First-principles data

[r²SCAN] magnesium ruthenium oxide (Mg2Ru3O8) (C2/m, #12): cell volume per atom = 11 Å3/atom
[PET-OMAD-S+D3(BJ) (machine-learned potential)] beta-beryllium monoxide, ε_biax = +0.5% in the (001) plane: cell volume per atom = 7 Å3/atom; vs experiment: unstrained BeO (P42/mnm): volume 6.97 Å³/atom (diffraction)
[PET-OMat-S (machine-learned potential)] Sn4Ge2Se3Te3 (P2/m), at 2 GPa: cell volume per atom = 27 Å3/atom
[Stillinger-Weber (force field)] Zn3Hg2S4Te (Imm2), +1.6% biaxial strain in the (001) plane: cell volume per atom = 24 Å3/atom